orthorhombic MgHf3Zn2Al18 (#25)
functional: DFT-r2SCAN
shear modulus: 60 GPa
Young's modulus E: 150 GPa

Tl2Ti5O11 (C2/m), (100) surface
functional: r2SCAN+U+rVV10
surface energy γ: 0.63 J m⁻²

tetragonal TiNi6Pt4ZnAl8 (#82)
functional: DFT-PBEsol
formation enthalpy: -0.73 eV/atom

hexagonal Cr2GaGeC (#187)
functional: DFT (LDA)
density: 7.22 g/cm^3
decomposition energy ΔEd (compound minus competing phases): 13 meV per atom
density of states at the Fermi level: 0.47 per eV per atom

RhPtSb2 (Pmma)
functional: OFR2
density: 11.41 g/cm^3
density of states at the Fermi level: 0.47 per eV per atom

CuAl3PN5 (C2221), (150) surface
functional: DFT-r2SCAN
surface energy γ: 2.48 J m⁻²

AgCoO2 (P63/mmc), (21-30) surface, no spin
functional: r2SCAN+U+rVV10
surface energy γ: 1.91 J m⁻²

rhombohedral In3Te2 (01-12) (#166)
functional: r2SCAN+rVV10
work function Φ: 4.26 eV

orthorhombic MgPt3Cu2 (#65), V_{Mg}[0], Mg-rich
functional: DFT-r2SCAN
ΔEf: 3.23 eV

orthorhombic Pd3Hg7 (100) (#71), slab: large
functional: DFT-r2SCAN
oxygen adsorption energy calculated with the r²SCAN functional: 1.93 eV
energy of adsorption of OOH (r²SCAN meta-GGA): 4.09 eV
E_ads(O) − E_ads(OOH) (r²SCAN): -2.16 eV

cubic Er4Rh3Pt9 (#221)
functional: DFT-r2SCAN
shear modulus: 84 GPa
Young's modulus E: 218 GPa

Ti3Ta2Re4Pd (P4/mmm), (001) surface
functional: DFT-r2SCAN
surface energy γ: 1.98 J m⁻²

Y2ZrN3 (I4/mmm), (110) surface
functional: DFT-r2SCAN
surface energy γ: 1.19 J m⁻²

MgNb2CO2 (P-3m1)
functional: DFT-r2SCAN
shear modulus: 116 GPa
Young's modulus E: 294 GPa

orthorhombic Bi2Ga4O9 (#55)
functional: r2SCAN+rVV10
interband spacing to the next-higher band at the electron band edge: 1.13 eV
minimum splitting between the top two valence bands near the VBM: 0.00 eV
smallest principal effective mass of holes: 1.86 m₀
hole effective mass in the heaviest direction: 16.81 m₀
absolute VBM offset between spin channels: 0.00 eV
vertical energy spacing from the valence band edge to the next band below: 0.07 eV

Ga2SiO5 (C2/c)
functional: DFT-r2SCAN
density: 5.63 g/cm^3
decomposition energy ΔEd (compound minus competing phases): 110 meV per atom
atomisation energy per atom: 5.36 eV/atom

cubic Cs4SnF3 (#217)
functional: DFT-r2SCAN
cell volume per atom: 32.8 Å³/atom

trigonal Ti3CN (#151)
functional: DFT-r2SCAN
calculated band-gap energy: 0.00 eV

cubic Pd9Se8 (#225)
functional: DFT-r2SCAN
density: 7.39 g/cm^3
decomposition energy ΔEd (compound minus competing phases): 181 meV per atom
density of states at the Fermi level: 1.05 per eV per atom

tetragonal BeAl2GeAs4 (#121), H_{i}
functional: r2SCAN, against HSE06's band edges
donor depth below Ec: 0.55 eV
acceptor ionisation energy (EA − EV): 0.93 eV
deepest defect level measured from the nearest band edge: 0.55 eV
ΔE_form(H_i, q = +1, EF = E_VBM) for a H2 gas reservoir: 1.11 eV

rhombohedral Sc2TeSe (#166)
functional: DFT-r2SCAN
net magnetic moment μ: 0.00 Bohr magnetons per atom

Zr2CN (P4/mmm)
functional: DFT-r2SCAN
formation enthalpy: -1.52 eV/atom

tetragonal Ni10Pd5In5N3 (#123)
functional: DFT-r2SCAN
calculated band-gap energy: 0.00 eV

Cu3Be2Ga3Te8 (P-4), (101) surface
functional: r2SCAN+rVV10
surface energy γ: 0.62 J m⁻²

monoclinic K5As4 (#14)
functional: DFT-PBEsol
Wulff-averaged surface energy: 0.17 J m⁻²
largest {hkl} Wulff area fraction: 25 %
flatness of the equilibrium crystal habit: 1.26
crystal elongation from the Wulff construction: 1.31
sphericity of the equilibrium crystal shape: 0.90
energy of formation for a particle 5 nanometres in size: -0.297 eV/atom

hexagonal Y3Zr2Pt3 (#193)
functional: DFT-r2SCAN
bulk elastic modulus: 100 GPa

rhombohedral La4Ti3O12 (10-17) (#148)
functional: DFT-r2SCAN
surface energy γ: 1.10 J m⁻²

BaSr9Be4Ti2N12 (P4/nmm)
functional: DFT-HSE06
calculated band-gap energy: 1.59 eV

hexagonal cobalt monogermanide (CoGe) (#191)
functional: DFT-r2SCAN
formation enthalpy: -0.06 eV/atom

Y2WO6 (C2/c)
functional: DFT-r2SCAN
bulk elastic modulus: 130 GPa

zinc-blende copper(I) iodide
functional: DFT-r2SCAN
bulk elastic modulus: 44 GPa
lab value: bulk modulus 36.6 GPa (powder, high-pressure neutron diffraction)

monoclinic BaYGaTaN3 (#11)
functional: DFT-r2SCAN
cell volume per atom: 17.7 Å³/atom